DFT results

Compound	Symmetry	Case	Functional	Remark	Calculated electronic band gap [eV]	observed
ordered InI0.5Br0.5	P-1, No. 2	-	HSE06+D3(BJ)	doubtful: it relaxed to a cell whose proportions differ from the given one's by over 8%	0.2	-
ordered Zn0.4Cd0.6S0.2Se0.8	Imm2, No. 44	-	HSE06	-	1.9	-
ordered MgSe0.5Te0.5	R3m, No. 160	-1.2% biaxial strain parallel to (0001)	r²SCAN	-	2.3	-
ordered Sc0.25Al0.75N	Pm, No. 6	-	vdW-DF2	-	3.5	-
MgCd2WO6	R3	-	HSE06	-	4.1	-
Hf2ZrRh	P4/mmm, No. 123	+1.6% axial strain along [110] at fixed cross-section	PBEsol	-	0.0	-
C49 HfSi2	Cmcm	-	r2SCAN+SOC	-	0.0	band gap = 0 eV (metallic, no gap)
Cs4RbCuO2S	P4/mmm, No. 123	-	HSE06	-	2.1	-
W3Zn2CdAl6	Fmmm	-	HSE12s	-	0.0	-
RuAl (ruthenium aluminide)	P4mm, No. 99	in the AgAl lattice	HSEsol+SOC	-	0.0	unstrained RuAl (Pm-3m): band gap = 0 eV (metallic, no gap)
MgWRh2	Cmmm, No. 65	-	HSE06	-	0.0	-
TaAuPtNi	I-4m2, No. 119	in the TaIrPtNi lattice	HSE06	-	0.0	-
Pb6Se2S3	C2	-	PBEsol	-	0.0	-
Re6AlGe	Pm-3	-	HISS	-	0.0	-
MgIn2SiO6	R3	-	HSE06	-	4.1	-
SnGeSSe	R3m	at 1 GPa	PBEsol	-	0.3	-